The (103) surface plane of tetragonal MnFe3Al4 (P4/mmm, no. 123) was studied in DFT-r2SCAN, where its E_surf equals 1.72 J m-2.
Mg3ZnTe4 (I-42m) was studied in DFT-r2SCAN, where its D_calc equals 4.14 g/cm³, its energy relative to competing phases equals 12 meV/atom and its cohesive energy equals 2.88 eV atom⁻¹.
Within DFT-r2SCAN, Mg6Pt5Zn (P2/m) is found to have an atomic volume of 15.7 Å^3/atom.
Within DFT-r2SCAN, monoclinic Rb2Mo3O10 (dirubidium trimolybdate) (C2/c, no. 15) is found to have an electronic part of the relative permittivity at the r²SCAN level of 2.90.
triclinic Sr7CuZr8(BO3)16 (P1, no. 1) was studied in DFT-PBEsol (remark: the magnetic order is undecided), where its maximum local magnetic moment equals 0.61 μB, its magnetization equals 0.01 T and its energetic preference for ferromagnetism over the lowest-lying alternative ordering equals 0.0 meV per magnetic atom.
Within r2SCAN+rVV10, orthorhombic ordered Sr0.5Ca0.5CO3 (Pmc21, no. 26) is found to have a B0 of 75 GPa.
Within DFT-r2SCAN, the (150) surface of TaWB (Cmcm) is found to have a work function φ of 4.79 eV.
orthorhombic Ba2RuO3 (Immm, no. 71) was studied in DFT-r2SCAN, where its magnetic moment per atom equals 0.00 μB per atom.
rhombohedral CaGa (R-3m, no. 166) was studied in DFT-r2SCAN (remark: the magnetic order is undecided), where its magnetic moment per atom equals 0.04 μB per atom.
In the lab, SrGd2O4 (Pnma) shows a volume of 15.12 Å³/atom (diffraction). orthorhombic SrGd2O4 (Pnma, no. 62) was studied in r2SCAN, at 300 K with vibrations, where its V(300 K) from r2SCAN with phonon contributions equals 15.33 Å^3/atom.
tetragonal Rb2Ba6Sb5HO (I4/mcm, no. 140) was studied in DFT-r2SCAN, where its shear modulus equals 16 GPa and its Young's modulus of elasticity equals 40 GPa.
tetragonal AgCd2AlO4 (I-42m, no. 121) was studied in DFT-r2SCAN, where its shear modulus equals 21 GPa and its Young's modulus of elasticity equals 59 GPa.
The (310) surface plane of cubic Ta3Co (Pm-3n, no. 223) was studied in DFT-r2SCAN, where its E_surf equals 2.99 J m-2.
Within vdW-DF-cx, GeSb2Se4 (R3m) is found to have a D_calc of 5.94 g/cm³ and an energy relative to competing phases of 19 meV/atom.
The (100) surface plane of orthorhombic YInO3 (yttrium indate) (Pnma, no. 62) was studied in DFT-r2SCAN, where its E_surf equals 1.38 J m-2.
Within r2SCAN+rVV10, the (001) surface plane of orthorhombic SrEr2Se4 (Pnma, no. 62) is found to have an E_surf of 0.76 J m-2.